Calculated properties

Measurements on CoBr2 (P-3m1) find a = 3.69 Å. Measurements on CoBr2 (hexagonal, P-3m1) find a density of 4.909 g/cm³ (298 K). We ran rev-vdW-DF2 on CoBr2 in P-3m1 (spins alternating (0001) planes) and found that its lattice constant a is 3.681 Å, its c-axis lattice parameter is 5.976 Å, its crystallographic density Dx is 5.178 g/cm³ and its mean NN distance is 2.565 Å. When LiO6SbZr2 in P4/mmm is calculated with AM05, the theoretical smallest valence-to-conduction band gap at the same k-point is 2.060 eV. We ran GGA-PBEsol on niobium phosphide in I41md (biaxial ε∥ = -0.5%, (001) plane) and found that its lowest optical phonon frequency at Γ (imaginary shown as negative) is 186.5 cm^-1. We ran PBE+U on Ba2FeO6Re in I4/mmm and found that its lattice constant a is 5.841 Å and its c-axis lattice parameter is 8.098 Å. When unstrained Be (P63/mmc) is measured, the volume is 8.11 Å³/atom (diffraction). When beryllium in P63/mmc (biaxial ε∥ = -0.8%, (0001) plane) is calculated with GGA-PBEsol, the average volume per atom is 8 A^3/atom. When SbTi3 in Pm-3n is calculated with SevenNet-l3i5 (machine-learned potential), the enthalpy of formation is -0.5 eV atom⁻¹. When Fe3AsO7 in R3m (spins ferromagnetic) is calculated with rSCAN, the net magnetic moment μ is 1.4 Bohr magnetons per atom. When In2Sc3N5 in Immm is calculated with GGA-PBEsol, the crystallographic density Dx is 6.137 g/cm³, the mean NN distance is 2.246 Å, the lattice constant a is 3.229 Å, the unit cell dimension b is 4.553 Å, the c-axis lattice parameter is 16.00 Å and the mean bond length between the In site and its 6 nearest neighbours is 2.305 Å. We ran RPBE on a sheet of NbMo2ReS8 and found that its VBM depth below vacuum is 5.5 eV. We ran CHGNet 0.3.0 (machine-learned potential) on ordered Hf0.25Ti0.75O2 in P2/m and found that its average volume per atom is 11 A^3/atom. When orthorhombic lead hafnate in Pbam (+0.5% uniaxial deformation along [010]) is calculated with GGA-PBE, the elastic strain energy is 0.196 meV atom⁻¹ and the tension-positive uniaxial stress is 1.035 GPa. We ran SevenNet-l3i5 (machine-learned potential) on Al2AuCuO4 in P-6m2 and found that its GH is 65.67 GPa, its Hill-averaged Young's modulus is 174.6 GPa, its stiffness matrix element C11 is 276.2 GPa, its stiffness matrix element C12 is 97.23 GPa, its stiffness matrix element C13 is 95.70 GPa and its stiffness matrix element C33 is 437.0 GPa. We ran GGA-PBE on O5TaV in Pm (remark: doubtful: it includes the strain energy of another functional's geometry) and found that its enthalpy of formation is -2.5 eV atom⁻¹. We ran GGA-PBE on O7Sc2SiTi in Cm (biaxial ε∥ = -3.6%, (001) plane) and found that its lattice constant a is 6.233 Å, its unit cell dimension b is 8.456 Å, its c-axis lattice parameter is 5.167 Å, its crystallographic density Dx is 3.447 g/cm³, its mean NN distance is 1.778 Å and its smallest first-neighbour distance of oxygen is 1.618 Å. We ran PET-OMAD-S (machine-learned potential) on ordered Ga0.5Sc0.5N in R-3m and found that its E − E(P3m1 ordering) is 1.000 meV atom⁻¹. When Al4Pt in C2/m (pressurized to 10 GPa) is calculated with WC, the density of states N(E) averaged over approximately EF ± 0.2 eV is 0.302 states/eV per atom.